DFT results

formula	symmetry	system	method	remark	result	experiment
Au2AgIn2Sn	R3m	-	GGA-PBEsol	-	DOS near EF (about ±0.2 eV) 0.354 states/eV per atom	-
CmPt2	Fd-3m	[111] axis strained uniaxially by +1%	HSE06	-	DOS near EF (about ±0.2 eV) 0.314 states/eV per atom; spin polarisation of the electronic states near the Fermi level 28.08 %; maximum local spin moment 6.933 Bohr magnetons	-
YRu2Li3	P6/mmm	-	PBEsol+SOC	-	DOS near EF (about ±0.2 eV) 0.773 states/eV per atom; maximum local spin moment 0.343 Bohr magnetons; magnitude of the largest atomic orbital magnetic moment 0.008 Bohr magnetons	-
Co4N	Pm-3m	at 4 GPa	LDA	-	DOS near EF (about ±0.2 eV) 1.428 states/eV per atom; spin polarisation of the electronic states near the Fermi level -73.50 %; maximum local spin moment 1.839 Bohr magnetons	Co4N (Pm-3m): ordered moment 1.75 μB (film, for Co, 17 K, polarised neutron reflectivity at 0.5 T)
Nb2VW	P4/mmm	-	GGA-PBEsol	-	DOS near EF (about ±0.2 eV) 1.202 states/eV per atom; average electron speed at the Fermi level 4.783 10⁵ m/s; arithmetic mean of the Voigt and Reuss shear moduli 38.69 GPa; VRH Young's modulus 109.5 GPa; single-crystal elastic constant C11 313.5 GPa; single-crystal elastic constant C12 158.7 GPa	-
ScSn2N3	P-3m1	-	HSE06	-	DOS near EF (about ±0.2 eV) 0.101 states/eV per atom	-
PdSn4	Ccce	biaxially strained by +3% in the (001) plane	WC	doubtful	DOS near EF (about ±0.2 eV) 0.381 states/eV per atom	-
Pb2PtO2F2	I4/mmm	same cell size and shape as Ba2PtO2F2	OFR2	-	DOS near EF (about ±0.2 eV) 0.474 states/eV per atom	-
MgAu2Ga	Fm-3m	-	GGA-PBEsol	-	DOS near EF (about ±0.2 eV) 0.287 states/eV per atom; average electron speed at the Fermi level 10.87 10⁵ m/s; arithmetic mean of the Voigt and Reuss shear moduli 11.64 GPa; VRH Young's modulus 33.64 GPa; single-crystal elastic constant C11 103.8 GPa; single-crystal elastic constant C12 102.1 GPa	-
Nb2SiSTe	P3m1	-	TASK	-	DOS near EF (about ±0.2 eV) 0.307 states/eV per atom	-
Zr4N3	C2/m	-	GGA-PBEsol	-	DOS near EF (about ±0.2 eV) 0.361 states/eV per atom; arithmetic mean of the Voigt and Reuss shear moduli 114.3 GPa; VRH Young's modulus 291.0 GPa; Poisson's ratio (Voigt–Reuss–Hill average) 0.273; longitudinal sound velocity vl (polycrystalline) 7.163 km s⁻¹; isotropic aggregate VS 4.004 km s⁻¹	-
ZrRuMnAl	F-43m	-1.6% uniaxial strain along [001]	LDA	-	DOS near EF (about ±0.2 eV) 1.079 states/eV per atom; average electron speed at the Fermi level 1.901 10⁵ m/s; spin polarisation of the electronic states near the Fermi level -81.92 %; maximum local spin moment 1.689 Bohr magnetons; strain energy per atom 2.356 meV per atom; uniaxial stress (tension positive) -3.276 GPa	-
Ag2Ta2Se5S	Cm	[010] axis strained uniaxially by +2%	MS-B86bl	-	DOS near EF (about ±0.2 eV) 0.036 states/eV per atom	-
WTaMoNi5	Cm	-	TM	-	DOS near EF (about ±0.2 eV) 1.077 states/eV per atom	-
In3GaAs3P	P4/mmm	-1.2% biaxial strain in the (001) plane	mTASK	-	DOS near EF (about ±0.2 eV) 0.455 states/eV per atom	-
Zr2VN3	Immm	[100] axis strained uniaxially by +0.5%	r²SCAN	-	DOS near EF (about ±0.2 eV) 0.344 states/eV per atom; spin polarisation of the electronic states near the Fermi level 30.74 %; maximum local spin moment 1.964 Bohr magnetons	-
VTe2	P63mc	-	TPSS	-	DOS near EF (about ±0.2 eV) 0.842 states/eV per atom; spin polarisation of the electronic states near the Fermi level 72.85 %; maximum local spin moment 1.320 Bohr magnetons	-
Pt	R-3m	-	WC	-	DOS near EF (about ±0.2 eV) 1.849 states/eV per atom; average electron speed at the Fermi level 3.487 10⁵ m/s	-
Fe6GaIn	P4/mmm	-	HSE06	doubtful: it relaxed to a cell whose proportions differ from the given one's by over 8%	DOS near EF (about ±0.2 eV) 0.382 states/eV per atom; spin polarisation of the electronic states near the Fermi level -41.98 %; maximum local spin moment 3.092 Bohr magnetons	-
SrAu2B2	Fddd	-	LDA	-	DOS near EF (about ±0.2 eV) 0.380 states/eV per atom	-
HfV2SiC4	P3m1	at p = 4 GPa	TM	-	DOS near EF (about ±0.2 eV) 0.600 states/eV per atom	-
PtAg3	Pm-3m	at p = 12 GPa	HSE06	doubtful: the k-mesh, or the interpolation on it, may be too coarse	DOS near EF (about ±0.2 eV) 0.266 states/eV per atom; average electron speed at the Fermi level 10.88 10⁵ m/s	-
L10 CoPt	P4/mmm	-0.75% biaxial strain in the (001) plane	OFR2	-	DOS near EF (about ±0.2 eV) 0.878 states/eV per atom; average electron speed at the Fermi level 4.257 10⁵ m/s; spin polarisation of the electronic states near the Fermi level -57.94 %; maximum local spin moment 1.898 Bohr magnetons; average in-plane stress (tensile positive) -3.235 GPa	CoPt (P4/mmm): ordered moment 1.7 μB (for Co, on a powder)
Zr3O	P6_322	biaxially strained by +1% in the (0001) plane, cell otherwise fixed	TASK	-	DOS near EF (about ±0.2 eV) 0.554 states/eV per atom	-
Ag2Cu3In5	P3m1	on the lattice of Ni2Cu3In5	GGA-PBEsol	doubtful	DOS near EF (about ±0.2 eV) 0.330 states/eV per atom	-
Mn4GeTe5	R-3m	-	r2SCAN+rVV10	not the ground state	DOS near EF (about ±0.2 eV) 0.124 states/eV per atom; spin polarisation of the electronic states near the Fermi level 87.82 %; maximum local spin moment 4.710 Bohr magnetons	-
Fe2Pd3Ni3	Pmmm	biaxially strained by -2% in the (001) plane	HSE06	-	DOS near EF (about ±0.2 eV) 0.285 states/eV per atom; spin polarisation of the electronic states near the Fermi level -29.24 %; maximum local spin moment 3.584 Bohr magnetons	-
Sc3Cd2In	P4/mmm	-	r²SCAN	-	DOS near EF (about ±0.2 eV) 0.852 states/eV per atom; arithmetic mean of the Voigt and Reuss shear moduli 31.99 GPa; VRH Young's modulus 83.89 GPa; single-crystal elastic constant C11 89.54 GPa; single-crystal elastic constant C12 65.06 GPa; single-crystal elastic constant C13 67.47 GPa	-
YFe2C6	P6/mmm	same cell size and shape as YFe2O6	WC	-	DOS near EF (about ±0.2 eV) 0.599 states/eV per atom; spin polarisation of the electronic states near the Fermi level -17.57 %; maximum local spin moment 1.934 Bohr magnetons	-
WMo2Ru3	P-6m2	-	r²SCAN	-	DOS near EF (about ±0.2 eV) 0.835 states/eV per atom	-
Ta2MnIn	P4/mmm	-	vdW-DF2	-	DOS near EF (about ±0.2 eV) 0.730 states/eV per atom; single-crystal elastic constant C11 289.1 GPa; single-crystal elastic constant C12 70.92 GPa; single-crystal elastic constant C13 71.14 GPa; single-crystal elastic constant C33 194.8 GPa; Poisson's ratio (Voigt–Reuss–Hill average) 0.319	-
D023 MnPd3	I4/mmm	biaxially strained by -4.5% in the (001) plane	r²SCAN	-	DOS near EF (about ±0.2 eV) 0.600 states/eV per atom; spin polarisation of the electronic states near the Fermi level -21.65 %; maximum local spin moment 4.160 Bohr magnetons; strain energy per atom 34.90 meV per atom; average in-plane stress (tensile positive) -9.990 GPa	unstrained MnPd3 (tetragonal, I4/mmm): ordered moment 4.1 μB (for Mn, 77 K)